DFT results

Task: estimate the hybrid DFT (HSE06) result for triclinic As4S29 (P1).
Answer: calculated band gap 3.1 eV

Q: What does hybrid DFT (HSE06) give for cubic TaCs3O4 (P213)?
A: The calculated band gap is 5.5 eV.

Task: estimate the DFT (r2SCAN) result for trigonal Lu2Ca3O6 (P-3m1).
Answer: calculated band gap 4.2 eV

Q: What does r2SCAN+rVV10 give for monoclinic FeTaSb7B7F64 (Pm)?
A: The calculated band gap is 2.8 eV.

Task: estimate the hybrid DFT (HSE06) result for rhombohedral Ca2SeS (R3m).
Answer: calculated band gap 2.8 eV

Q: What does G0W0 with spin-orbit coupling give for ZnBeTe2 (Pna21)?
A: The calculated band gap is 2.9 eV.

Q: What does r2SCAN+rVV10 give for monoclinic ScLuNa2O4 (C2/m)?
A: The calculated band gap is 4.4 eV.

Q: What does an optimally tuned hybrid with spin-orbit coupling give for tetragonal Sn2TiO6 (P42/mnm)?
A: The calculated band gap is 4.0 eV.

Q: What does DFT (r2SCAN) give for tetragonal EuNdON (P4/mmm) (remark: 4f levels left out)?
A: The calculated band gap is 0.0 eV.

Task: estimate the hybrid DFT (HSE06) result for monoclinic Ga3Mg3N5 (P2/m).
Answer: calculated band gap 2.4 eV

Q: What does DFT (r2SCAN) give for cubic W3ZrCs2O12 (P4332)?
A: The calculated band gap is 3.5 eV.
In experiments on CsZr0.5W1.5O6 (alloy, Fd-3m), the band gap is 3.5 eV (diffuse reflectance).

Task: estimate the hybrid DFT (HSE06) result for triclinic WTi11Hf4O32 (P1) (treated as non-magnetic).
Answer: calculated band gap 1.6 eV